Simulation summary

Crystal & Symmetry & System & measured & Method & Remark & Result \\
\hline
Pb₂In₂S₃Po₂ & P3̄m1, #164 & +1.6% biaxial strain in the (0001) plane & - & DFT-HSE06 & - & calculated band gap 0.38 eV \\
MoTe₂F & R3̄m, #166 & on the lattice of CrTe2F & - & DFT-PBEsol & - & net moment 0.23 μB per atom \\
Co₃GeTe₄ & I4̄2m, #121 & - & - & DFT-PBEsol & - & volume 23.6 Å³ per atom \\
Ti₂W₅ & Fmmm, #69 & -0.75% biaxial strain in the (001) plane & - & PET-OMat-S (machine-learned potential) & - & energy relative to the unstrained cell 2.023 meV/atom; mean in-plane stress, positive in tension -2.739 GPa \\
Sr3Al3Si2SbO14 & P321 & -1.5% biaxial strain in the (0001) plane & - & RS-DDH & - & calculated band gap 7.51 eV \\
SmCo₂P₂ & I4/mmm, #139 & -0.8% uniaxial strain along [001] & - & PBEsol+DMFT & - & largest lasting moment of a d shell in the paramagnet 0.371 μB; largest instantaneous moment of a d shell 1.390 μB; mass enhancement of the quasiparticles 1.698 \\
Ru4Fe2NiAl7 & C2/m & - & - & DFT-PBEsol & - & energy of formation -0.58 eV per atom \\
Ru₂Co₃Si₁₀ & R3̄m, #166 & at 10 GPa & - & DFT-PBEsol & - & volume 12.8 Å³ per atom \\
AuIF₆ & Fm3̄m, #225 & - & - & PET-MAD-S 1.6 (machine-learned potential) & - & lowest optical phonon at the zone centre (negative if imaginary) 26.61 cm⁻¹ \\
Pt₃HgIn₂ & P4/mmm, #123 & - & - & mBEEF & - & volume 17.3 Å³ per atom \\
Fe₃Ni₂ & P4/mmm, #123 & - & - & DFT-r2SCAN & - & volume 11.3 Å³ per atom \\
Si₃Ge₄ & C2/m, #12 & at 1 GPa & - & DFT-r2SCAN & - & lattice constant a 12.99 Å; lattice constant b 3.920 Å; lattice constant c 11.74 Å; density 4.183 g/cm³; mean distance to the nearest neighbour 2.382 Å; shortest distance from Si to its first shell of neighbours 2.341 Å \\
MgVBr₆ & R3̄, #148 & -1.5% biaxial strain in the (0001) plane & - & MACE-MPA-0 (machine-learned potential) & - & volume 26.8 Å³ per atom \\
BaGe₇P₁₂ & R3̄, #148 & - & - & DFT-PBEsol & - & elastic Debye temperature 347.8 K \\
thiourea (CH4N2S) & Pnma & at 6 GPa & CH4N2S (Pnma) at ambient pressure: volume 11.27 Å³/atom (diffraction) & HSE06+D3 & - & volume 8.4 Å³ per atom \\
Cr₂TaMoC₄ & Pmm2, #25 & +0.75% uniaxial strain along [010] & - & DFT-r2SCAN & - & density of states within about 0.2 eV of the Fermi level 0.477 states/eV per atom; energy relative to the unstrained cell 1.150 meV/atom; uniaxial stress, positive in tension 5.359 GPa \\
CoAu₃In₄ & P3̄m1, #164 & - & - & DFT (LDA) & - & energy of formation -0.16 eV per atom \\
KLiCdO₂ & C2/m, #12 & - & - & r2SCAN+rVV10 & doubtful & hole mass (harmonic mean over directions) 2.302 m_e \\
SnSi3Bi4S4 & P1 & - & - & HSE06+D3(BJ) & - & calculated band gap 0.42 eV \\
CePt2Zn3 & P6/mmm & -1% biaxial strain in the (0001) plane & - & PBEsol+SOC & - & net moment 0.02 μB per atom \\
Ni₇Ga & I4/mmm, #139 & on the lattice of Fe7Ga & - & DFT-HSE06 & - & calculated band gap 0.00 eV \\
Ca₃Sc₃Sn₂TaO₁₄ & P321, #150 & - & - & DFT-r2SCAN & - & calculated band gap 3.55 eV \\
tialite (Al₂TiO₅) & - & - & - & DFT-r2SCAN & - & hole mass (harmonic mean over directions) 1.053 m_e \\
ScFeGe & I4/mmm, #139 & spins ferromagnetic & - & DFT-PBEsol & - & energy of formation -0.64 eV per atom \\